cubic LaAlO3 (Pm-3m), at 9 GPa
functional: hybrid DFT (HSE06)
theoretical minimum direct band gap: 5.112 eV
experiment: LaAlO3 (R-3c) at ambient pressure: band gap = 5.6 eV (single crystal, optical measurement)

Ga5P3As2 (I-4m2), keeping the In5P3As2 lattice
functional: B3LYP
theoretical energy band gap: 0.35 eV
experiment: unstrained GaAs0.4P0.6 (alloy, F-43m): band gap = 2.1 eV (300 K)